Simulation summary

formula & symmetry & system & lab value & functional & theoretical band gap [eV] \\
\hline
AgCuAl2Te4 & I-4 & +1% (100) biaxial strain & - & GW (G0W0@HSE06) & 2.26 \\
Zr2CuAl & I4/mmm & - & - & DFT-HSE06 & 0.00 \\
AgF2 (silver(II) fluoride) & P2_1/c & - & AgF2 (alpha-AgF2, Pbca): band gap = 2.2 eV (ceramic, spectroscopic ellipsometry) & DFT-HSE06 & 0.00 \\
Li5Cl4F & R-3m & - & - & DFT-HSE06 & 7.01 \\
Cs2S (cesium sulfide) & Fm-3m & - & - & revM11 & 6.06 \\
cuprite cuprous oxide & - & [111] axis strained uniaxially by +1.5% & unstrained Cu2O (cuprite, Pn-3m): band gap = 2.17 eV & DFT-HSE06 & 2.04 \\
CdHgZn3Te5 & Imm2 & - & - & DFT-PBEsol & 0.55 \\
PdNiSn4 & P4/mmm & at 4 gigapascals & - & r²SCAN+rVV10 & 0.00 \\
BaTiTa2O8 & P-3m1 & - & - & r²SCAN+rVV10 & 3.43 \\
Tl2AgIrCl6 & P-3m1 & - & - & M06-HF & 9.02 \\
Zn8S3SeTe4 & P3m1 & - & - & DFT-HSE06 & 1.29 \\
wurtzite gallium nitride & - & - & band gap = 3.5 eV (wurtzite, 300 K) & DFT (LDA) & 2.05 \\
Mg2AlSn & I4/mmm & - & - & optB86b-vdW & 0.00 \\
V2MoPd & P4/nmm & - & - & DFT-HSE06 & 0.00 \\
PtTiNb2S8 & P3m1 & (0001) in-plane biaxial strain of +2.4%, no out-of-plane cell relaxation & - & DFT (LDA) & 0.00 \\
SnC2N4 & Pn-3m & - & - & DD-r²SCANH & 7.77 \\
YB & P2_1/m & - & - & DFT (LDA) & 0.00 \\
Cu4PtAl5 & P4/mmm & - & - & WC & 0.00 \\
CaAl2Si2-type BaCd2As2 & - & at 1 gigapascals & BaCd2As2 (P-3m1) at ambient pressure: band gap = 0.73 eV (powder, photoluminescence) & DFT-HSE06 & 1.02 \\
antifluorite lithium oxide & - & [001] axis strained uniaxially by +4.5% & unstrained Li2O (Fm-3m): band gap = 8.0 eV (single crystal) & BEEF-vdW & 5.07 \\
SrBi2Sc2O7 & R32 & - & - & DFT-HSE06 & 4.66 \\
ZrAl3-type Pd3In & I4/mmm & -1% (100) biaxial strain & - & DFT-HSE06 & 0.00 \\
SbAl3BAs5 & R3m & - & - & DFT-HSE06 & 0.00 \\
Sn4AsI5 & C2/m & - & - & DFT-HSE06 & 0.68 \\